DFT results

Q: What does r2SCAN meta-GGA give for NdRhIn5 in No. 123?
A: The density is 8.29 g cm⁻³, the ΔE vs. competing phases is -29 meV per atom and the DOS at the Fermi level is 0.30 per eV per atom.

Q: What does r2SCAN meta-GGA give for HfSnS3 in No. 62?
A: The atomic volume is 25 Å^3/atom.
Experiment gives it a volume of 23.42 Å³/atom (diffraction).

Q: What does r2SCAN+D4 give for lutetium trihydroxide in No. 9?
A: The net magnetization is 0.0 μB per atom.

Task: estimate the HSE06 hybrid DFT result for LaMg3As3 in No. 148.
Answer: theoretical direct gap Eg^dir 2.13 eV

Q: What does HSE06 hybrid DFT give for lithium hexafluoroplumbate(IV) in No. 70?
A: The theoretical direct gap Eg^dir is 5.49 eV.

Q: What does the Hubbard-I limit (on PBEsol, with multiplets scaled to measurement) give for Tl3PrTe4 in No. 166?
A: The f-ion valence in the Hubbard-I approximation is 3 and the Hubbard-I charge-transfer energy ΔCT (filled bands → f shell) is 2.7 eV.

Task: estimate the r2SCAN meta-GGA result for barium metaniobate in No. 193.
Answer: atomic volume 16 Å^3/atom
Experimentally, BaNb2O6 (P21/c) has a volume of 13.86 Å³/atom (diffraction).

Task: estimate the r2SCAN meta-GGA result for Hf4CoNi in I422.
Answer: E_f -0.3 eV per atom